First-principles data

With EAM (force field), we obtain for AlCoTi2 (space group P4/mmm) (remark: doubtful: it relaxed to a cell whose proportions differ from the given one's by over 8%; without LO-TO splitting) a highest Γ-point phonon frequency of 327 1/cm.

With PET-MAD-S 1.6 (machine-learned potential), we obtain for ordered AlAs0.5Sb0.5 (space group P4/mmm) (remark: without LO-TO splitting) a highest Γ-point phonon frequency of 270 1/cm.

Calculations on LaTeCl (space group P63mc) with PBE+D3(BJ) (remark: without LO-TO splitting) yield a highest Γ-point phonon frequency of 187 1/cm.

With PBE+D3(BJ), we obtain for AsHfI (space group P3m1) (+2% biaxial strain parallel to (0001), zero out-of-plane strain) (remark: without LO-TO splitting) a highest Γ-point phonon frequency of 205 1/cm.

Calculations on MgS2Sr (space group R-3m) with GGA-PBE (remark: doubtful; without LO-TO splitting) yield a highest Γ-point phonon frequency of 349 1/cm.

With GGA-PBEsol, we obtain for B4 MgO (+0.8% axial strain in the [11-20] direction) (remark: without LO-TO splitting) a highest Γ-point phonon frequency of 527 1/cm. As measured, unstrained MgO (rocksalt, Fm-3m) has a highest zone-centre phonon of 401 cm⁻¹ (powder, IR absorption).

Calculations on N2PSbSr6 (space group P4/mmm) (at the lattice parameters of Ca6N2PSb) with PET-OMat-S (machine-learned potential) (remark: without LO-TO splitting) yield a highest Γ-point phonon frequency of 518 1/cm.

Calculations on Ag3NO4 (space group P-43n) with GGA-PBEsol (remark: without LO-TO splitting) yield a highest Γ-point phonon frequency of 810 1/cm.

With r²SCAN, we obtain for BaCaO6Sn2 (space group Amm2) (at the lattice parameters of BaCaTi2O6) (remark: without LO-TO splitting) a highest Γ-point phonon frequency of 969 1/cm.

With PET-OMAD-S (machine-learned potential), we obtain for LuSnAlC2 (space group P-4m2) (remark: without LO-TO splitting) a highest Γ-point phonon frequency of 454 1/cm.

Calculations on a free-standing 2D crystal of Sb2SnTe4 (biaxial in-plane strain ε = +1.2%) with GGA-PBE (remark: without LO-TO splitting) yield a highest Γ-point phonon frequency of 158 1/cm.

Calculations on O6Pb2TiZr (space group Pmm2) with GGA-PBEsol (remark: without LO-TO splitting) yield a highest Γ-point phonon frequency of 714 1/cm.

Calculations on ordered Cd0.5Mg0.5Te (space group P3m1) with PET-OMat-S (machine-learned potential) (remark: without LO-TO splitting) yield a highest Γ-point phonon frequency of 237 1/cm.

With GGA-PBEsol, we obtain for cuprite Cu2O (-1.5% axial strain in the [111] direction) (remark: without LO-TO splitting) a highest Γ-point phonon frequency of 663 1/cm. In experiments on unstrained Cu2O (cuprite, Pn-3m), the highest zone-centre phonon is 605 cm⁻¹ (single crystal, infrared reflectance with Kramers-Kronig transformation).

Calculations on O2Ti (space group P4_2/nmc) (under an applied pressure of 8 GPa) with GFN1-xTB (tight binding) (remark: doubtful: it relaxed to a cell whose proportions differ from the given one's by over 8%; without LO-TO splitting) yield a highest Γ-point phonon frequency of 665 1/cm. Experiment gives O2Ti (rutile, P42/mnm) at ambient pressure a highest zone-centre phonon of 826 cm⁻¹ (single crystal, B2g mode).

Calculations on CdCl2-type I2Ni with rev-vdW-DF2 (remark: not the ground state; without LO-TO splitting) yield a highest Γ-point phonon frequency of 161 1/cm.

Calculations on Al2CoRu (space group P4/mmm) with GGA-PBE (remark: without LO-TO splitting) yield a highest Γ-point phonon frequency of 376 1/cm.

Calculations on ordered In0.5Ga0.5N (space group R3m) with GGA-PBEsol (remark: without LO-TO splitting) yield a highest Γ-point phonon frequency of 648 1/cm.

Calculations on rock-salt SSc (space group Fm-3m) with GGA-PBEsol (remark: without LO-TO splitting) yield a highest Γ-point phonon frequency of 325 1/cm.

With SevenNet-l3i5 (machine-learned potential), we obtain for NaLiTa2O6 (space group R32) (remark: without LO-TO splitting) a highest Γ-point phonon frequency of 899 1/cm.

Calculations on GeO8Zr3 (space group P-4m2) with rigid-ion Morse (force field) (remark: doubtful; without LO-TO splitting) yield a highest Γ-point phonon frequency of 935 1/cm.

With PET-OMAD-S (machine-learned potential), we obtain for ZrSi2Nb2N5 (space group R3m) (remark: without LO-TO splitting) a highest Γ-point phonon frequency of 672 1/cm.

Calculations on a free-standing 2D crystal of InS (+4.5% uniaxial strain along the shortest lattice vector, other dimensions fixed) with GGA-PBEsol (remark: without LO-TO splitting) yield a highest Γ-point phonon frequency of 277 1/cm.

With GFN1-xTB (tight binding), we obtain for h-BN (space group P63/mmc) (+0.8% uniaxial strain along [11-20]) (remark: without LO-TO splitting) a highest Γ-point phonon frequency of 1245 1/cm. When unstrained BN (hexagonal, P63/mmc) is measured, the highest zone-centre phonon is 1370 cm⁻¹ (Lorentz oscillator parameters from literature infrared data).

Calculations on γ-N5P3 (space group Imm2) (biaxial ε_∥ = +1.2%, (001) plane) with GGA-PBEsol (remark: without LO-TO splitting) yield a highest Γ-point phonon frequency of 1154 1/cm.

Calculations on As2I2NbP (space group Imm2) with PET-OMAD-S (machine-learned potential) (remark: without LO-TO splitting) yield a highest Γ-point phonon frequency of 330 1/cm.

With GGA-PBEsol, we obtain for LaO3Y (space group P3m1) (biaxial ε_∥ = -1.5%, (10-10) plane) (remark: without LO-TO splitting) a highest Γ-point phonon frequency of 499 1/cm.

With PET-OMat-S (machine-learned potential), we obtain for MgAgCd2 (space group Fm-3m) (remark: without LO-TO splitting) a highest Γ-point phonon frequency of 190 1/cm.

With GGA-PBEsol, we obtain for O5WZr (space group I4mm) (remark: without LO-TO splitting) a highest Γ-point phonon frequency of 1016 1/cm.

With GGA-PBE, we obtain for ordered AlP0.5As0.5 (space group P-4m2) (+2.4% biaxial strain parallel to (001), zero out-of-plane strain) (remark: without LO-TO splitting) a highest Γ-point phonon frequency of 377 1/cm.

With PBE+D3(BJ), we obtain for HfSSe3Sn (space group P3m1) (remark: without LO-TO splitting) a highest Γ-point phonon frequency of 320 1/cm.

With GGA-PBEsol, we obtain for ordered Sn0.5Ge0.5 (space group C2/m) (biaxial ε_∥ = +2.25%, (001) plane) (remark: without LO-TO splitting) a highest Γ-point phonon frequency of 158 1/cm.